The (11-20) surface of Ca₂Zn₂S₃Se (No. 156) (4.2 Å thick layer) was studied in r2SCAN, where its calculated band-gap energy equals 3.16 eV.

Within PBE, ZnSe is found to have a mean atomic volume of 24.3 Å³/atom. Experimentally, ZnSe (F-43m) has a volume of 22.55 Å³/atom (diffraction).

Within LDA, Na₁₇CdSb₆ (No. 189) (remark: doubtful) is found to have a maximum local spin moment of 0.000 μB.

Within r2SCAN, the (0001) surface of Nb2WMo2 (R-3m) (4.6 Å film) (remark: doubtful: it includes the strain energy of another functional's geometry) is found to have a surface energy of 3.34 J m⁻².

Within PBEsol, YSc₂AlN₄ (No. 1) is found to have a mean nearest-neighbour (NN) distance of aluminum for a coordination number of 6 of 2.218 angstrom.

Within HSE06, a two-dimensional crystal of CdI2-type HfSe₂ (2-layer) is found to have a calculated band-gap energy of 1.10 eV. Experiment gives bulk HfSe2 (P-3m1) a band gap of 1.1 eV.

Within PBE, Si substituting for Sb (3-fold site) in a sheet of Bi2Sb2SeTe2S3 (12.5% Si) is found to have a vertical height h between the lowest and highest atoms of 7.469 angstrom, an average nearest-neighbor distance at the doped site of 2.177 angstrom and a ΔA_atom/A_atom of 0.598 %.

A vanadium atom occupying a tin lattice site in SnSe₂O₆ (No. 205) (site fraction 1/4) was studied in PBE (remark: doubtful), where its substitution energy equals -1.85 eV.

Within r2SCAN, PtNiAl₂ (No. 31) is found to have an average DOS within approximately ±0.2 eV of the Fermi level of 0.331 states/eV per atom.

Within r2SCAN, a molybdenum atom occupying a niobium lattice site (site 1 of 3) in TaNb₂P₃ (No. 5) (25% Mo doping) is found to have a lattice parameter a of 4.695 angstrom, a unit-cell parameter b of 11.32 angstrom, a lattice parameter c of 7.424 angstrom, an avg. dopant–NN distance (6 neighbors) of 2.508 angstrom and a lattice volume change on a per-atom basis of -1.729 %.

A two-dimensional crystal of TiSnSe₄ (No. 10) (4-layer) was studied in PBE, where its average DOS within approximately ±0.2 eV of the Fermi level equals 0.275 states/eV per atom.

A neutral tungsten-on-tellurium antisite defect (next to 3 W) in MoWTe₄ (No. 187) (24-atom supercell, referenced to the pure elements) was studied in PET-OMat-S (machine-learned potential) (remark: doubtful: it includes the strain energy of another functional's geometry), where its E_form equals 4.30 eV.

Within PBEsol, Li₄Zn₄Sb₃P (No. 215) is found to have a bulk modulus of 51 GPa.

Within HSE06, the (0 1 0) surface of brookite TiO₂ (No. 61) (9.2 Å thick layer) is found to have a calculated band-gap energy of 4.12 eV. In the lab, bulk TiO2 (brookite, Pbca) shows a band gap of 3.13 eV.

A two-dimensional crystal of GeS₂ (No. 137) (4-layer) was studied in LDA, where its VBM depth below vacuum equals 5.42 eV.

Within PBE, a neutral gallium-on-indium antisite defect (site 1 of 3) in In₃GaAl₂N₆ (No. 8) (periodic cell with 36 atoms) is found to have an average displacement of first-nearest-neighbor atoms away from the defect site of -0.150 angstrom and a largest displacement magnitude among host-lattice atoms of 0.163 angstrom.